Computed values

MACE-MPA-0 (machine-learned potential) gives ordered Si0.625Ge0.375 (P-43m) ((111) in-plane biaxial strain of -1.2%) a total energy per atom referenced to zero strain of 3.431 meV atom⁻¹ and a mean biaxial stress (tension positive) of -2.185 GPa.
DFT-PBE predicts that Ga2BAs3 (P3m1) ((0001) in-plane biaxial strain of -1%) has an a of 3.824 Å, a unit cell dimension c of 9.600 Å, a D_calc of 5.121 g cm⁻³, a mean nearest-neighbour (NN) spacing of 2.281 Å, a shortest As–X distance (X in the first shell) of 2.081 Å and a first-shell As bond distance (max.) of 2.487 Å.
DFT-PBEsol gives ordered Mg0.6Zn0.4S (C2/m) a ΔE_f of -1.10 eV per atom.
SevenNet-l3i5 (machine-learned potential) gives YAgSe2 (P3m1) (remark: without LO-TO splitting) a highest optical phonon frequency at Γ of 189 cm^-1.
BLYP gives ZrOS (I-4m2) (remark: doubtful: the gap is so narrow that the bands may be inverted) a directional harmonic mean hole mass ⟨1/m_h*⟩⁻¹ of 0.839 m0.
DFT-PBEsol gives CoRuSi2 (P21) a volume per atom of 11.9 Å³/atom.
PET-OMat-S (machine-learned potential) predicts that Al2Y2ScN5 (C2/m) has a shear modulus (VRH average) of 88.70 GPa, a polycrystalline Young's modulus (Hill) of 223.1 GPa, a polycrystalline Poisson's ratio ν (Hill average) of 0.258, a speed of sound (longitudinal, polycrystalline) of 7.553 km s⁻¹, a polycrystalline transverse sound velocity of 4.315 km s⁻¹ and a Debye temperature from elastic constants of 622.0 K.
DFT-PBEsol predicts that CsCl-type PdLi (Pm-3m) (+2% biaxial strain in the (001) plane) has a volume per atom of 13.1 Å³/atom. Measurements on unstrained PdLi (Pm-3m) find a volume of 13.19 Å³/atom (diffraction).
DFT-PBEsol predicts that ordered KCl0.75Br0.25 (R-3m) (+3% (0001) biaxial strain, out-of-plane dimension fixed) has a static dielectric constant of 6.1.
DFT-PBEsol predicts that W3ZrSi4 (Pmm2) (shear strain of +3% between the [001] and [010] directions) has an electronic density of states near the Fermi level (within about 0.2 eV) of 0.426 states/eV per atom, a total energy per atom referenced to zero strain of 5.976 meV atom⁻¹ and a shearing stress of 4.203 GPa.
PET-OMAD-S+D3(BJ) (machine-learned potential) gives CuAu-ordered Al0.5Ga0.5As (P-4m2) (-0.5% [100] uniaxial strain) a volume per atom of 22.1 Å³/atom.
DFT-PBEsol predicts that AlRu (Pm-3m) (constrained to the CoAl lattice) has a C44 of 221.1 GPa, a polycrystalline Poisson's ratio ν (Hill average) of 0.307, a speed of sound (longitudinal, polycrystalline) of 8.395 km s⁻¹, a polycrystalline transverse sound velocity of 4.428 km s⁻¹ and a Debye temperature from elastic constants of 657.8 K.
DFT-PBEsol gives zircon-type LuPO4 (P = 15 GPa) a relative volume change of -7.553 %.
PET-MAD-S 1.6+D3(BJ) (machine-learned potential) predicts that a sheet of ZnGa2Se4 has a mean 2D Young's modulus of 96.06 N/m.
MACE-MPA-0 (machine-learned potential) predicts that AgAlMn2O6 (P4/mmm) has a volume per atom of 10.6 Å³/atom.
PET-MAD-S 1.6 (machine-learned potential) gives Ta2CSi (Pmm2) a ΔE_f of -0.27 eV per atom.